DFT results

## WMo2Se6 (P-6m2)
r2SCAN+D3(BJ) results
volume: 21.1 Å3/atom

## C4H6N4O4 (R-3), P = 4 GPa
MACE-MPA-0+D3(BJ) (machine-learned potential) results
lowest zone-center optical phonon frequency (negative if imaginary): 47.95 cm-1

## Zn3Se2Te (I-4m2), uniaxial [100] strain of +3%
hybrid DFT (HSE06) results
onset energy of strong light absorption (abs. coeff. 10/μm): 3.453 eV
reflectance (589 nm): 21.39 %
refractive index at 589 nm: 2.721
extinction coefficient κ (λ = 589 nm): 0.030
refractive index at 193 nm: 2.412
extinction coefficient κ (λ = 193 nm): 2.471

## InAl4PSb4 (R3m)
MACE-MPA-0 (machine-learned potential) results
formation energy: -0.17 eV atom⁻¹

## TiSSe (I212121)
DFT (PBEsol) results
static dielectric constant: 12.4

## C8H6Se2 (P21/c)
optB88-vdW results
remark: doubtful: it includes the strain energy of another functional's geometry
formation energy: 0.12 eV atom⁻¹

## ZrNI, two-dimensional structure
PBEsol+SOC results
electron affinity χ: 4.00 eV

## In5GaP3Sb3 (Pmm2)
DFT (PBEsol) results
volume: 28.8 Å3/atom

## BaSbH (P1), -3% equibiaxial strain in (010)
SevenNet-0 (machine-learned potential) results
volume: 28.8 Å3/atom

## Al2Ti2O7 (C2/c), P = 3 GPa
DFT (PBEsol) results
volume: 11.5 Å3/atom

## KVHFBr2 (Pmmm)
hybrid DFT (HSE06) results
largest single-site spin moment (m_max): 1.920 Bohr magnetons

## ScCr4C4 (I4/m)
SevenNet-0 (machine-learned potential) results
elastic tensor component C44: 73.34 GPa
νH: 0.329
polycrystalline longitudinal sound velocity: 6.524 km/s
aggregate shear-wave velocity VS: 3.294 km/s
Debye temperature from elastic wave velocities: 507.5 K

## CuO2F (C2221), -2% equibiaxial strain in (001)
r2SCAN+D3(BJ) results
maximum distance from F to its first-shell neighbors: 1.895 angstrom
out-of-plane strain normal to (001): 1.899 %

## BaCrMoO6 (Cm)
DFT (PBEsol) results
density of states within about 0.2 eV of the Fermi energy: 0.419 states/eV per atom
spin polarisation of the electronic states near the Fermi level: 99.69 %
largest single-site spin moment (m_max): 1.335 Bohr magnetons

## A15 V3Au, uniaxial [001] strain of -0.5%
DFT (PBEsol) results
volume: 13.9 Å3/atom
expt.: unstrained V3Au (Pm-3m): volume 15.57 Å³/atom (diffraction)

## AgCdAsS4 (I-4)
r2SCAN+D3(BJ) results
computed Eg^dir: 2.014 eV